Simulation summary

When the (0001) surface of hcp Ru (space group P63/mmc) (12.7 Å film) is calculated with GGA-PBE, the density of states within about 0.2 eV of the Fermi energy is 1.043 states/eV per atom.
We ran PBE+D3(BJ) on a two-dimensional (2D) nanosheet of monoclinic WSeS (tungsten sulfoselenide) (space group #12) (4 layers) and found that its E$_{vac}$ − E$_{VBM}$ is 4.9 eV.
When the (11$\bar{2}$0) hexagonal AlSrGe surface (space group #187) (12.9 Å film) is calculated with r2SCAN meta-GGA, the density of states within about 0.2 eV of the Fermi energy is 0.318 states/eV per atom.
When ReSi4V (space group C2/m, #12) is calculated with DFT-LDA, the density of states within about 0.2 eV of the Fermi energy is 0.162 states/eV per atom.
We ran PET-MAD-S 1.6 (machine-learned potential) on the (001) monoclinic Pt$_{2}$GeSi surface (space group #4) (10.9 Å film) (remark: doubtful) and found that its specific surface energy is 0.9 J/m^2.
We ran GGA-PBEsol on the (001) tetragonal Li$_{4}$NF surface (space group #88) (4.9 Å film) and found that its specific surface energy is 0.8 J/m^2.
When Ag2Ni3Sn2 (space group C2/m) is calculated with GGA-PBE, the enthalpy of formation is 0.0 eV/atom.
When ilmenite zinc metastannate is calculated with GGA-PBE, the lattice parameter a is 5.361 Å, the lattice constant c is 14.26 Å, the density is 6.517 g cm⁻³, the mean distance to the closest neighbouring atom is 2.055 Å and the minimum atomic pair distance r$_{min}$ is 2.053 Å. Experiment gives it a = 5.284, c = 14.091 Å (powder, X-ray diffraction).